DFT results

Crystal & Symmetry & Functional & Result & experimental value \\
\hline
CaMn$_{2}$O$_{4}$ marokite & - & rVV10 & lattice constant a 3.209 Å; lattice constant b 10.036 Å; lattice constant c 9.735 Å & a = 3.147, b = 9.953, c = 9.672 Å (20 K, diffraction, on the paper's own axes) \\
BaHgSe$_{2}$ & #26 & r2SCANh & theoretical least direct gap 1.71 eV & band gap = 1.56 eV (optical diffuse reflectance spectroscopy) \\
lanthanum orthovanadate & #14 & revPBE+D3 & volume 13.9 Å³ per atom & volume = 13.91 Å³/atom (diffraction) \\
B1 gadolinium(III) nitride & - & r2SCAN+D3 & lattice constant a 4.953 Å & a = 4.97 Å (fcc) \\
pyrite-type osmium ditelluride & - & B3LYP & volume 23.1 Å³ per atom & volume = 21.81 Å³/atom (diffraction) \\
B2 NiGa & Pm-3m & PBEsol & lattice constant a 2.875 Å & a = 2.879 Å (β, CsCl type) \\
rhombohedral copper(I) ferrite & - & BLYP & lattice constant a 3.111 Å; lattice constant c 17.273 Å & a = 3.035, c = 17.166 Å (delafossite) \\
wurtzite cadmium monosulfide & - & revPBE & electronic permittivity 5.93 & electronic permittivity = 5.23 \\